First-principles data

Crystal	Symmetry	Case	Method	Remark	EA [eV]	lab value
ordered GeS0.5Te0.5	#8	(010) face, 17.9 Å thick layer	DFT (PBEsol)	-	4.12	-
BiSb3Se4Te2	#6	two-dimensional (2D) nanosheet, 1 layer thick	PBE+D3(BJ)	-	4.64	-
ε-indium monoselenide	-	two-dimensional (2D) nanosheet, 1 layer thick	HSE06 hybrid DFT	-	4.04	InSe (layered, R3m): electron affinity 4.45 eV (few layers)
Sb2SeTe2	#6	two-dimensional (2D) nanosheet, 1 layer thick	DFT-LDA	doubtful	4.71	-
ordered W0.5Mo0.5O3	#31	two-dimensional (2D) nanosheet, 2-layer	DFT (PBE)	-	7.64	-
ordered Cs0.5Rb0.5O	#44	(100) face, 4.2 Å thick layer	HSE06@PBE	-	0.82	-
ordered Ga0.75Al0.25N	#8	(010) face, 8.0 Å thick layer	HSE06@PBE	-	3.57	-
lithium thiogallate	#164	(10-10) face, 9.2 Å thick layer	PBE+D3(BJ)	-	4.59	-
Pt2Se3S	-	sheet	DFT (PBEsol)	-	4.39	-
Cl4LaRb	#166	(11-20) face, 10.2 Å thick layer	DFT-LDA	-	3.20	-
In3GaTe4	Pm	sheet, 2 layers	PBE+D3(BJ)	doubtful	4.16	-
ordered PbS0.5Se0.5	#129	(100) face, 8.6 Å thick layer	r2SCAN meta-GGA	-	3.27	-